r²SCAN+SOC gives GaB4As5 in Cm, No. 8 (remark: doubtful: it includes the strain energy of another functional's geometry) an energy of formation of -0.1 eV/atom.
HSE06 gives Fe4ZrSi3 in P4/mmm, No. 123 a shear modulus (Hill average) of 155.2 GPa, a Young's modulus (Hill average) of 386.7 GPa, an elastic constant C11 of 457.1 GPa, an elastic constant C12 of 163.2 GPa, an elastic constant C13 of 139.4 GPa and an elastic constant C33 of 487.8 GPa.
r2SCAN predicts that Pt3In2Cu in P-3m1, No. 164 (same cell size and shape as Pt3Ag2Cu) has a phonon-limited resistivity at 300 K of 11 μΩ cm.
PET-MAD-S 1.6 (machine-learned potential) gives CdInGaSnAs4 in I-4, No. 82 a transverse speed of sound in a polycrystal of 2.195 km/s and an elastic Debye temperature of 243.4 K.
r2SCAN predicts that PtAu4 in I4/m, No. 87 (+1.5% (100) biaxial strain) (remark: without LO-TO splitting) has a top optical phonon of 136 cm-1.
r²SCAN+rVV10 predicts that SnSb2S2Te2 in R3m, No. 160 (ε_[1-100] = +1.6%, uniaxial) has a lowest optical phonon at the zone centre (negative if imaginary) of 20.97 cm⁻¹.
HSEsol gives Zr2Co2Ag in Immm a volume of 16 Å³/atom.
HSE06 predicts that SrZrP2O8 in C2/m has a calculated smallest direct gap of 5.963 eV, a shear modulus (Hill average) of 41.25 GPa, a Young's modulus (Hill average) of 102.2 GPa, a Poisson's ratio (Hill average) of 0.238, a longitudinal speed of sound in a polycrystal of 5.771 km/s and a transverse speed of sound in a polycrystal of 3.382 km/s.
PBEsol gives Cs3Au3P2 in R-3m, No. 166 (ε_[11-20] = +1.5%, uniaxial) a lowest optical phonon at the zone centre (negative if imaginary) of 32.59 cm⁻¹.
TASK predicts that Ga5AlP6 in Pmm2, No. 25 has a calculated smallest direct gap of 2.497 eV.
PET-MAD-S 1.6 (machine-learned potential) gives ordered AlAs0.2Sb0.8 in R3m, No. 160 an elastic constant C44 of 26.67 GPa, a Poisson's ratio (Hill average) of 0.269, a Vickers hardness (empirical estimate) of 4.426 GPa, a longitudinal speed of sound in a polycrystal of 4.752 km/s, a transverse speed of sound in a polycrystal of 2.672 km/s and an elastic Debye temperature of 290.9 K.
Experiment gives ZnSiO3 (C2/c) a volume of 11.05 Å³/atom (diffraction). MACE-MPA-0+D3(BJ) (machine-learned potential) predicts that ZnSiO3 in R3c, No. 161 has a volume of 9 Å³/atom.
HSE06 gives Zr2VC3 in P-3m1 (on the lattice of Ta2VC3) a density of states within about 0.2 eV of the Fermi level of 0.270 states/eV per atom.
PET-OMat-S (machine-learned potential) gives Pb2FeWO6 in Fm-3m (on the lattice of Ba2FeWO6) a lowest optical phonon at the zone centre (negative if imaginary) of -133.8 cm⁻¹.
PBEsol gives MgSe2 in R-3m, No. 166 (+1.2% (0001) biaxial strain) a volume of 25 Å³/atom.
r2SCAN gives MgZn3S2Se2 in Amm2, No. 38 a calculated band gap of 2.3 eV.
PET-OMat-S (machine-learned potential) predicts that beta1-Cu3Al (+1% (111) biaxial strain) has a lowest optical phonon at the zone centre (negative if imaginary) of 145.6 cm⁻¹.
r2SCAN predicts that MgYAlGe2 in P3m1, No. 156 has a density of states within about 0.2 eV of the Fermi level of 0.127 states/eV per atom.
r2SCAN gives Ti5CuAl4 in P4/mmm an energy of formation of -0.4 eV/atom.
r2SCAN predicts that TlInS in P3m1, No. 156 (remark: doubtful) has a density of states within about 0.4 eV of the Fermi level of 0.182 states/eV per atom.
AM05 gives CsNaMoCl6 in P312, No. 149 (+2.4% (0001) biaxial strain) a calculated band gap of 0.0 eV.
PBEsol gives PdPt3 in I4/mmm, No. 139 a resistivity times mean free path, ρλ (in the basal plane) of 4.231 10⁻¹⁶ Ω m² and a resistivity times mean free path, ρλ (along c) of 4.826 10⁻¹⁶ Ω m².
r2SCAN gives CdNiC2O6 in R-3, No. 148 (+2% (0001) biaxial strain) a volume of 10 Å³/atom.
r2SCAN predicts that NiCuGaAl in F-43m, No. 216 has a lattice constant a of 5.819 Å, a density of 7.379 g/cm³ and a mean distance to the nearest neighbour of 2.520 Å.